{"formula": "BaFeRhP2", "sg": "I-4m2, no. 119", "case": "neutral Va_Ba center, 25-atom cell", "xc": "DFT (r2SCAN)", "electronic density of states near the Fermi level (within about 0.4 eV) [states/eV per atom]": 0.353}
{"formula": "Mg3La3AuIn2", "sg": "P31m, no. 157", "case": "Al_In center, 1 in 12", "xc": "DFT (r2SCAN)", "electronic density of states near the Fermi level (within about 0.4 eV) [states/eV per atom]": 0.800}
{"formula": "SrCr2As2", "sg": "I4/mmm, no. 139", "xc": "vdW-DF-C09", "remark": "not the ground state", "electronic density of states near the Fermi level (within about 0.4 eV) [states/eV per atom]": 0.738, "spin polarization near EF [%]": -11.74, "maximum local spin moment [Bohr magnetons]": 2.495, "measured": "ordered moment = 1.9 μB (polycrystal, for Cr, 12 K, neutron powder diffraction)"}
{"formula": "Y2Ni4CuP3", "sg": "P-4m2, no. 115", "xc": "hybrid DFT (HSE06)", "electronic density of states near the Fermi level (within about 0.4 eV) [states/eV per atom]": 0.320}
{"formula": "Ti2RuZn", "sg": "P4/mmm", "case": "neutral H interstitial, 32-atom cell", "xc": "hybrid DFT (HSE06)", "electronic density of states near the Fermi level (within about 0.4 eV) [states/eV per atom]": 0.307}
{"formula": "Ni2Cu3Al3", "sg": "P-62m", "xc": "AM05", "electronic density of states near the Fermi level (within about 0.4 eV) [states/eV per atom]": 0.299}
{"formula": "BaIrGa2", "sg": "P63/mmc, no. 194", "case": "neutral H_i center, 32-atom cell", "xc": "optB88-vdW", "electronic density of states near the Fermi level (within about 0.4 eV) [states/eV per atom]": 0.658}
{"formula": "MoRu5Co", "sg": "P3m1, no. 156", "xc": "DFT (PBEsol)", "electronic density of states near the Fermi level (within about 0.4 eV) [states/eV per atom]": 0.970, "spin polarization near EF [%]": -1.70, "arithmetic mean of the Voigt and Reuss shear moduli [GPa]": 170.2, "isotropic Young's modulus in the Voigt–Reuss–Hill (VRH) scheme [GPa]": 432.6, "elastic stiffness coefficient c11 [GPa]": 544.3, "elastic stiffness coefficient c12 [GPa]": 212.4}
{"formula": "Au6InSn3", "sg": "Cmc21", "xc": "hybrid DFT (HSE06)", "electronic density of states near the Fermi level (within about 0.4 eV) [states/eV per atom]": 0.304}
{"formula": "Mg3ZrIr4", "sg": "P4/mmm", "case": "Ru substituting for Ir, 1 in 16", "xc": "MS-B86bl", "electronic density of states near the Fermi level (within about 0.4 eV) [states/eV per atom]": 0.496}
{"formula": "Rh2AsBi", "sg": "P21/c, no. 14", "xc": "WC", "electronic density of states near the Fermi level (within about 0.4 eV) [states/eV per atom]": 0.557}
{"formula": "Sc4IrNi2Zn", "sg": "R-3m", "case": "neutral Zn-on-Ir antisite, 32-atom cell", "xc": "AM05", "electronic density of states near the Fermi level (within about 0.4 eV) [states/eV per atom]": 0.707}